First-principles data

| crystal | symmetry | theory | volume per atom [Å3/atom] | lab value |
|---|---|---|---|---|
| LaSc₂Fe | P4/mmm, #123 | r2SCAN | 23.6 | - |
| Zr₅Nb | Cmmm, #65 | r2SCAN | 22.3 | - |
| AsP₃O₉ | Cc, #9 | r2SCAN | 12.8 | - |
| Ho₃YN₄ | Pm3̄m, #221 | r2SCAN | 14.4 | - |
| Ru2O3F3 | R-3 | r2SCAN | 12.5 | - |
| Er₂Au₅F₂₁ | P1̄, #2 | r2SCAN | 14.7 | volume 15.01 Å³/atom (diffraction) |
| CuNiF₅ | Immm, #71 | r2SCAN+U | 12.0 | - |
| BaRh₂Sb₂ | P4/nmm, #129 | r2SCAN | 23.2 | - |
| Ca₃TeO₆ | R3̄, #148 | r2SCAN | 14.1 | - |
| LaScMoO₆ | P312, #149 | r2SCAN | 13.8 | - |
| SrAg₂In₂ | I4/mmm, #139 | r2SCAN | 25.4 | - |
| C16H34N6O4S2 | P-1 | r2SCAN+rVV10 | 8.4 | - |
| K₂Mn(PO₄)₂ | P3̄, #147 | r2SCAN+U | 14.1 | - |
| K2GeSe3 | C2/m | r2SCAN+rVV10 | 31.0 | - |
| Sc₆Ru₅Sb | Immm, #71 | r2SCAN | 17.2 | - |
| YFeO₃ | C2/m, #12 | r2SCAN+U | 12.9 | YFeO3 (Pnma): volume 11.19 Å³/atom (diffraction) |
| MgHf₂Pd₂ | P4/mbm, #127 | r2SCAN | 18.9 | - |
| CoGeOSe | Pca2₁, #29 | r2SCAN | 18.7 | - |
| C₂₄H₂₈O₁₁S₂ | C2, #5 | r2SCAN+rVV10 | 9.6 | - |
| LiBa₂AgH₆ | Fm3̄m, #225 | r2SCAN | 13.5 | - |
| MgNbRh₂ | Fm3̄m, #225 | r2SCAN | 15.3 | - |
| Re2P | Pnma | r2SCAN | 13.6 | volume 13.62 Å³/atom (diffraction) |
| PuAgAsO | P4/nmm, #129 | r2SCAN | 17.7 | - |
| BaRh2Ge2 | Fddd | r2SCAN | 21.8 | - |
| C₁₃H₁₉Cl₂NO | P1̄, #2 | r2SCAN+rVV10 | 9.3 | - |
| Ir₂Te₃ | Pbcn, #60 | r2SCAN | 22.5 | - |
| Y₄GeSbSe₂ | P2/m, #10 | r2SCAN+rVV10 | 25.8 | - |
| In₇Sn₂Bi₃ | P2/m, #10 | r2SCAN+rVV10 | 27.9 | - |
| MnUI₆ | P3̄1m, #162 | r2SCAN+U+rVV10 | 40.9 | - |
| Rh₃Ga₄ | R3̄m, #166 | r2SCAN | 14.8 | - |
| Ca2CuSb2 | Cmc21 | r2SCAN+rVV10 | 26.6 | - |
| TlUSeS₂ | Pmmn, #59 | r2SCAN+rVV10 | 26.2 | - |